Computed values

Crystal	Space group	Case	Method	Remark	Result	expt.
ordered Hf₀.₅Zr₀.₅N	R3m	-	PET-MAD-S 1.6 (machine-learned potential)	-	lowest optical phonon at the zone centre (negative if imaginary) 104.1 cm⁻¹	-
rock-salt TiN	Fm-3m	-	PW91	-	density of states within about 0.2 eV of the Fermi level 0.409 states/eV per atom; mean Fermi velocity 7.215 10⁵ m/s	-
ordered Sn₀.₂₅Ge₀.₇₅	P3m1	-	rSCAN	-	volume 26 Å³ per atom	-
CrNaO₂	C2/m	-1.5% biaxial strain in the (001) plane	PBEsol	-	longest distance from Na to its first shell of neighbours 2.326 Å; strain normal to the (001) plane 0.937 %	-
Cu₃PS₂Se₂	C2	+2.25% shear strain between [100] and [010]	PET-OMat-S (machine-learned potential)	-	lowest optical phonon at the zone centre (negative if imaginary) 62.36 cm⁻¹	-
Hf3TiN4	R-3m	+3% biaxial strain in the (0001) plane	r2SCAN	-	calculated band gap 0.0 eV	-
AlCuPt	P3m1	-	PBEsol	-	density 11.43 g/cm³; mean distance to the nearest neighbour 2.546 Å; lattice constant a 2.804 Å; lattice constant c 6.095 Å; mean distance from the Pt site to its 12 nearest neighbours 2.718 Å	-
Tl₃BrI₂	P4/mmm	-	PBEsol	doubtful	hole mass (harmonic mean over directions) 0.317 m_e	-
ZrO2	Pnma	-	LDA	-	calculated smallest direct gap 3.980 eV	ZrO2 (monoclinic, P21/c): smallest direct gap = 5.3 eV (electron energy loss spectroscopy)
Co₂Zr₅Er₄As₄	P4/mbm	-	PBE	4f levels left out	calculated gap between filled and empty bands at the mesh's k-points, which can be wider than the band gap (0 if under 0.1 eV) 0.00 eV	-
ordered Mg₀.₃₇₅Zn₀.₆₂₅S	Pm	-1% biaxial strain in the (100) plane	PET-OMAD-S (machine-learned potential)	-	volume 20 Å³ per atom	-
Pt3CoGeSi3	Pm	-	MACE-MPA-0 (machine-learned potential)	-	bulk modulus 185 GPa	-
SnGe₂Si₃N₈	C2	-	HSE06@PBE	-	calculated band gap 3.8 eV	-
InB₅N₆	P6̄2m	-	HSE06@PBE	-	calculated smallest direct gap 4.670 eV	-
Bi₂SnPb	P3m1	+0.75% biaxial strain in the (0001) plane	LDA	-	density of states within about 0.2 eV of the Fermi level 0.292 states/eV per atom	-
TiCu₂MgTe₄	I4̄	-	PET-MAD-S 1.6 (machine-learned potential)	-	lowest optical phonon at the zone centre (negative if imaginary) 49.79 cm⁻¹	-
HgBr₂	-	freestanding sheet	PBE+D3(BJ)	-	electron affinity 4.4 eV	-
Pt₆Co₅Fe	Cmmm	-1.5% biaxial strain in the (001) plane	PBE	-	longest distance from Pt to its first shell of neighbours 2.722 Å; strain normal to the (001) plane 1.085 %	-
2H-InAgO₂	P6₃/mmc	-3% biaxial strain in the (0001) plane	PET-OMAD-S+D3(BJ) (machine-learned potential)	without LO-TO splitting	top optical phonon 666 cm⁻¹	unstrained InAgO2 (3-layer polytype, R-3m): highest zone-centre phonon = 614 cm⁻¹ (powder, Raman)
ordered MoS₀.₅Se₁.₅	Imm2	-1% biaxial strain in the (010) plane	rev-vdW-DF2	-	volume 20 Å³ per atom	-
Ga3AlSb4	P3m1	+0.75% shear strain between [1-100] and [11-20]	PBEsol	doubtful: the gap is so narrow that the bands may be crossed or inverted	calculated band gap 0.1 eV	-
BiAuTe₂	P3m1	-	LDA	-	density of states within about 0.2 eV of the Fermi level 0.309 states/eV per atom; mean Fermi velocity 3.428 10⁵ m/s	-
GaLuO₃	P6₃/mmc	-	PBEsol	-	lattice constant a 3.418 Å; lattice constant c 11.56 Å; density 8.310 g/cm³; mean distance to the nearest neighbour 1.980 Å	GaLuO3 (phase not stated): density = 8.8 g/cm³
ordered Ge₀.₅Si₀.₅O₂	Cmmm	+2% biaxial strain in the (001) plane, other dimensions held	PBE+D3(BJ)	-	energy relative to the unstrained cell 10.14 meV/atom; mean in-plane stress, positive in tension 9.264 GPa	-
ordered Sn₀.₂₅Si₀.₇₅	P4̄m2	-	GFN1-xTB (tight binding)	-	volume 24 Å³ per atom	-
PdCoSi4	P4/mmm	-	LDA	-	density of states within about 0.2 eV of the Fermi level 0.217 states/eV per atom	-
ordered Zr₀.₂₅Hf₀.₇₅Si	Pmmm	-	PBEsol	-	density 8.961 g/cm³; mean distance to the nearest neighbour 2.713 Å; lattice constant a 3.860 Å; lattice constant b 4.640 Å; lattice constant c 7.646 Å; mean distance from the Hf site to its first shell of neighbours 2.906 Å	-
MgAl2	Cmcm	-	r2SCAN	-	calculated band gap 0.0 eV	-
Se	P21/c	-1.5% biaxial strain in the (001) plane	r2SCAN+rVV10	-	calculated smallest direct gap 1.416 eV	unstrained Se (β, P21/c): band gap = 1.74 eV
MnFeCo3Ni3	P4mm	-	PBE	-	net moment 1.4 μB per atom	-
AlSc₂YN₄	P2/m	-	r2SCAN	-	shear modulus (Hill average) 136.6 GPa; Young's modulus (Hill average) 334.3 GPa; Poisson's ratio (Hill average) 0.223; longitudinal speed of sound in a polycrystal 9.054 km/s; transverse speed of sound in a polycrystal 5.403 km/s	-
BiLaS₃	P3m1	on the lattice of LaYS3	PET-OMat-S (machine-learned potential)	without LO-TO splitting	top optical phonon 256 cm⁻¹	-